Computed values

When the (100) surface of MgCuO2 in Pmn2_1 (t_film = 9.9 Å) is calculated with DFT (PBEsol), the nearest-neighbor distance averaged over all atoms is 1.905 Å, the slab thickness d between the centres of the outermost atoms is 8.342 Å and the minimum interatomic distance is 1.825 Å.

When a sheet of 3R-MoS2 (4 layers thick) is calculated with PBE+D3(BJ) (remark: doubtful), the EA is 4.17 eV. As measured, MoS2 (P63/mmc) has an electron affinity of 4 eV.

When CdSnO3 in C2/m is calculated with HSE06@PBE, the theoretical widest band gap in the vicinity of the Fermi level is 2.240 eV and the theoretical gap between the highest occupied and lowest unoccupied levels is 2.240 eV. Experimentally, CdSnO3 (Pnma) has a band gap of 3.0 eV (powder).

When a sheet of C in R-3m (2 layers thick) is calculated with vdW-DF-cx, the energy of cleavage is 0.53 J/m^2.

When Ni2ZnGe in Fm-3m is calculated with DFT (PBEsol), the lattice parameter along the a axis is 5.728 Å.

We ran DFT (PBE) on tetrataenite (NiFe) and found that its magnetic moment per atom is 1.64 μ_B/atom. In the lab, Fe0.5Ni0.5 (alloy, Fm-3m) shows a saturation moment per atom of 1.69 μB (experimental value quoted from Swartzendruber et al.).

When KNa2AuO in P4/mmm is calculated with DFT (PBEsol) (remark: doubtful: the cell and its end members may not have kept one structure), the formation energy referenced to the Pm-3m phases of K3AuO and Na3AuO is 21.64 meV per atom.

When a neutral In vacancy (V_{In}) (site 2 of 2) in γ-InSe in R3m (supercell of 28 atoms) is calculated with r2SCAN+D3(BJ), the mean radial shift ⟨Δr⟩ of the defect's first neighbours (negative if inward) is -0.758 Å and the max. displacement of host atoms is 1.340 Å.

We ran DFT (PBE) on TaAs in I4_1md and found that its volume per atom is 17.6 Å3/atom.

We ran DFT (r2SCAN) on WMo3Te8 in Pm (remark: doubtful: it includes the strain energy of another functional's geometry) and found that its formation energy per atom is -0.21 eV/atom.

We ran DFT (PBE) on the (010) surface of Zr2NbN3 in Immm (6.8 Å film) (remark: doubtful) and found that its DOS within ~0.2 eV of EF is 0.344 states/eV per atom.

When the (100) surface of HfCoNiSi2 in I-4m2 (t_film = 5.5 Å) is calculated with DFT (PBEsol), the magnetic moment per atom is 0.06 μ_B/atom.